First-principles data

GeTi5 [Cmmm, No. 65]
functional: SCAN+rVV10
density of states within about 0.4 eV of the Fermi level: 1.165 states/eV per atom

CdCl6CsV [P312, No. 149]
functional: DFT-r2SCAN
lattice constant a: 6.573 Å
lattice constant c: 7.787 Å

Rh8V (100) surface [I4/mmm, No. 139], 8.0 Å slab
functional: DFT-PBEsol
surface energy: 2.86 J/m2

O4TaY [I41/amd, No. 141]
functional: DFT-PBEsol
formation energy: -3.22 eV/atom
experiment: O4TaY (M' monoclinic, P2/c): formation enthalpy -2067 kJ/mol (powder, 298 K, oxide melt solution calorimetry with literature oxide enthalpies)

palmierite-type Ba3O8V2, aluminum incorporated on the vanadium sublattice, substitution level 1/4
functional: DFT-r2SCAN
lattice constant a: 5.867 Å
lattice constant c: 21.05 Å
mean distance from the doped site to its 4 nearest neighbours: 1.750 Å
change in volume per atom: 0.677 %

CaScSe2 (100) surface [P4/nmm, No. 129], 7.9 Å slab
functional: r2SCAN+rVV10
surface energy: 1.00 J/m2

Zr6AuSn [Pm-3], neutral Sn-on-Zr antisite, 32-atom cell, from the pure elements
functional: MACE-MPA-0 (machine-learned potential)
formation energy: 0.07 eV

LaZn2In, (001) film, about 8 Å thick (on the ordered crystal's own axes)
functional: DFT-HSE06
calculated band gap: 0.00 eV